Crystal & Space group & Case & Theory & Remark & Result & experimental value \\
\hline
BiSbSeTe2 & - & sheet & DFT (PBEsol) & - & EA 4.46 eV & - \\
(100) TaRuO4 surface & I41md, no. 109 & film thickness 10.2 Å & DFT-LDA & - & net magnetization 0.09 μB per atom & - \\
Sc10Sb3As5Se2 & Pm, no. 6 & - & r2SCAN meta-GGA & - & volume per atom 22.0 Å³/atom & - \\
Cs2PoI6 & Fm-3m & (111) surface, 6.8 Å film & GAM & - & EA 3.95 eV & - \\
LiLaC2N4 & P21/m, no. 11 & Cd_Li, 1 out of 4 & r2SCAN meta-GGA & - & length of lattice vector a 5.522 Å; b 3.819 Å; c-axis lattice parameter 10.23 Å; ⟨dNN⟩ (dopant site, 4-fold coordination) 2.338 Å; change in cell volume per atom 3.418 % & - \\
(010) IrGaAl4 surface & I41/amd, no. 141 & film thickness 10.5 Å & OFR2 & - & vacuum work function 4.47 eV & - \\
CuC4N2H4Cl2 & - & sheet & DFT-LDA & - & ionisation energy 5.58 eV & - \\
ThTa2O7 & P-1, no. 2 & neutral V_O (site 4 of 7), periodic cell with 40 atoms & DFT (PBEsol) & doubtful: it relaxed to a cell whose proportions differ from the given one's by over 8% & total spin moment per cell 0.667 μ_B; highest spin magnetic moment among all atomic sites 0.073 μ_B & - \\
Hf2S & P-3m1, no. 164 & - & r2SCAN meta-GGA & - & density of states N(E) averaged over approximately EF ± 0.4 eV 0.281 states/eV per atom; Hill-averaged shear modulus GH 66.98 GPa; Hill-averaged Young's modulus 173.1 GPa; elastic stiffness coefficient c11 217.9 GPa; elastic stiffness coefficient c12 93.27 GPa; elastic stiffness coefficient c13 100.7 GPa & - \\
(100) Ta8Sn surface & I4/mmm, no. 139 & film thickness 9.8 Å & DFT (PBEsol) & - & vacuum work function 4.11 eV & - \\
Nb2W2STe7 & P3m1, no. 156 & neutral Li_i, periodic cell with 36 atoms & vdW-DF3-opt2 & - & density of states N(E) averaged over approximately EF ± 0.4 eV 0.464 states/eV per atom & - \\
MoAs2 & C2/m, no. 12 & Ca_Mo, 8.33% Ca doping & r2SCAN meta-GGA & - & density of states N(E) averaged over approximately EF ± 0.4 eV 0.365 states/eV per atom & - \\
Sr2Pt2GaAl & Ibam, no. 72 & - & r2SCAN meta-GGA & - & heat of formation -0.91 eV per atom & - \\
K2ScBiTe4 & P2/m, no. 10 & As_Te (next to 2 Bi, 3 K and 1 Sc), 1 out of 16 & PET-MAD-S 1.6 (machine-learned potential) & - & substitution energy E_sub 1.00 eV & - \\
(100) Be4B surface & P4/nmm, no. 129 & film thickness 6.7 Å & r2SCAN+D3(BJ) & - & density of states N(E) averaged over approximately EF ± 0.2 eV 0.166 states/eV per atom & - \\
Cu2ZnGa2Se4S & Cm, no. 8 & - & r2SCAN meta-GGA & - & directional harmonic mean hole mass ⟨1/mh*⟩⁻¹ 0.586 mₑ; median energy of optical excitations 4.838 eV; Cu2ZnGa2S5–Cu2ZnGa2Se5 mixing energy (Cm endmembers as reference) 7.711 meV per atom & - \\
Mg2PdBi & P4/mmm & - & r2SCAN meta-GGA & doubtful & mean Fermi speed 8.742 10⁵ m/s & - \\
LiScTi2O6 & Pmc21, no. 26 & - & r2SCAN meta-GGA & - & length of lattice vector a 7.458 Å; b 5.081 Å; c-axis lattice parameter 5.356 Å & - \\
2H-CuAlO2 & P63/mmc & Ag substituting for Al, 1 in 8 & DFT (PBEsol) & - & computed largest gap near EF 1.326 eV; computed E_LUMO − E_HOMO 0.000 eV & - \\
In5Ga3Se8 & Pm, no. 6 & neutral V_Ga (site 1 of 3), 32-atom supercell, elemental reference states & HSE06+D3(BJ) & doubtful: it includes the strain energy of another functional's geometry & formation energy E_f 2.89 eV & - \\
CrSiTe3 & R-3, no. 148 & - & DFT-LDA & - & computed largest gap near EF 0.445 eV; computed E_LUMO − E_HOMO 0.445 eV & band gap = 0.4 eV (layered rhombohedral R-3, single crystal, 300 K, UV-visible absorption) \\
Cu2CdSnS3Se & Cm, no. 8 & - & HSE12s & - & computed E_LUMO − E_HOMO 1.337 eV & - \\
(010) B3NPAs surface & Cm, no. 8 & film thickness 8.9 Å & r2SCAN+D4 & - & EA 4.20 eV & - \\
In3GaSb4 & I-42m, no. 121 & neutral V_In (site 2 of 2), periodic cell with 40 atoms & r2SCAN meta-GGA & - & average outward movement of the atoms coordinating the defect site -0.381 Å; greatest distance moved by any host atom 0.384 Å & - \\
Pb5S3SeTe & Imm2 & (100) surface, 4.3 Å film & HSE06 hybrid DFT & doubtful: it includes the strain energy of another functional's geometry & E_surf 0.17 J/m2 & - \\
La2AuZnSi2 & P-6m2 & neutral Si vacancy (next to 3 Zn), 24-atom cell, from the pure elements & DFT (PBEsol) & - & formation energy E_f 2.46 eV & - \\
Y3Sb2Se & P-3m1, no. 164 & - & r2SCAN meta-GGA & - & volume per atom 27.9 Å³/atom & - \\
Mn6GeSi & Pm-3, no. 200 & - & r2SCAN+rVV10 & doubtful: the run may have ended in a false, metastable or unconverged electronic or spin state & net magnetization 1.29 μB per atom & - \\
FeInGaO4 & Imma, no. 74 & neutral Ga_Fe, periodic cell with 28 atoms & PBEsol+DMFT & - & largest persistent d-electron local moment in the paramagnet 3.868 μ_B; largest instantaneous d-shell moment m_inst 3.888 μ_B & - \\
Ruddlesden–Popper Ba3Zr2O7 & - & - & r2SCAN meta-GGA & - & CBM effective mass 0.55 mₑ & - \\
(10-10) MgCu5 surface & R32, no. 155 & film thickness 5.2 Å & r2SCAN meta-GGA & - & E_surf 1.53 J/m2 & - \\
Ga4SeSTe4 & Cm & - & DFT-LDA & - & CBM effective mass 0.13 mₑ & - \\